Nb4AsP3 (space group C2), +0.8% biaxial strain in the (001) plane by DFT (PBEsol) => mean atomic volume 16.1 Å³/atom
GeSiC₂ (space group No. 156), biaxial ε_∥ = -1%, (0001) plane by PET-OMat-S+D3(BJ) (machine-learned potential) => mean atomic volume 10.9 Å³/atom
Mg₃ZnSSe₃ (space group No. 160) by PET-OMat-S (machine-learned potential) => mean atomic volume 25.1 Å³/atom
MgZnO₂ (space group No. 187) by MACE-MPA-0 (machine-learned potential) => mean atomic volume 11.5 Å³/atom
Ta₃WC₄ (space group No. 166) by PET-OMAD-S (machine-learned potential) => mean atomic volume 10.8 Å³/atom
Si₃C₂Ge (space group No. 119) by DFT (LDA) => mean atomic volume 12.8 Å³/atom
Cd₆ZnSTe₆ (space group No. 8), biaxial ε_∥ = +0.5%, (100) plane by DFT (PBEsol) => mean atomic volume 31.9 Å³/atom
PAs (space group No. 160) by DFT (PBEsol) (remark: doubtful: it relaxed to a cell whose proportions differ from the given one's by over 8%) => mean atomic volume 18.3 Å³/atom
ceria (CeO2) (space group Fm-3m), +1% uniaxial strain along [110] by PET-OMat-S (machine-learned potential) => mean atomic volume 13.6 Å³/atom [experiment: unstrained CeO2 (Fm-3m): volume 13.19 Å³/atom (295 K, diffraction)]
GeSi₂C₂Sn (space group No. 44) by MACE-MPA-0 (machine-learned potential) => mean atomic volume 15.2 Å³/atom
Pb₃TiZr₂O₉ (space group No. 65) by DFT (r2SCAN) => mean atomic volume 13.8 Å³/atom
Sr₂ZrTiO₆ (space group No. 225) by DFT (LDA) => mean atomic volume 12.6 Å³/atom
Ti₃V₃C₂N₄ (space group No. 12) by GFN1-xTB (tight binding) => mean atomic volume 8.6 Å³/atom
ferroelectric CsH₂PO₄, biaxial ε_∥ = -1.6%, (001) plane by PBE+D3(BJ) => mean atomic volume 14.6 Å³/atom [experiment: unstrained CsH2PO4 (P21): volume 14.64 Å³/atom (diffraction)]
WMoSi₂C₄ (space group No. 156), biaxial ε_∥ = +0.5%, (0001) plane by DFT (PBEsol) => mean atomic volume 11.5 Å³/atom
SrPbHfTiO₆ (space group No. 25), uniaxially strained by -3.6% along [100] by DFT (PBEsol) => mean atomic volume 13.0 Å³/atom
AlCu (space group No. 59) by DFT (PBEsol) => mean atomic volume 13.2 Å³/atom [experiment: AlCu (C2/m): volume 14.03 Å³/atom (diffraction)]
normal spinel MgGa₂O₄ by GFN1-xTB (tight binding) => mean atomic volume 11.0 Å³/atom
Li₄Rh₂HgSi (space group No. 160) by PET-OMAD-S (machine-learned potential) => mean atomic volume 13.4 Å³/atom
Bi4Ti3O12 (space group C2/m), at 4 GPa by DFT (PBE) => mean atomic volume 12.8 Å³/atom [experiment: Bi4Ti3O12 (Fmmm) at ambient pressure: volume 12.97 Å³/atom (diffraction)]
Pt₃TeSSe₄ (space group No. 8), at p = 2 GPa by rev-vdW-DF2 => mean atomic volume 20.4 Å³/atom
ScGa₂AlO₆ (space group No. 146), uniaxially strained by +2.4% along [0001] by PET-OMAD-S (machine-learned potential) => mean atomic volume 10.0 Å³/atom
Pb₂MgMoO₆ (space group No. 87), biaxial ε_∥ = -3%, (001) plane by DFT (LDA) => mean atomic volume 11.8 Å³/atom
InGa₂Al₃N₆ (space group No. 8) by PET-OMat-S (machine-learned potential) => mean atomic volume 11.8 Å³/atom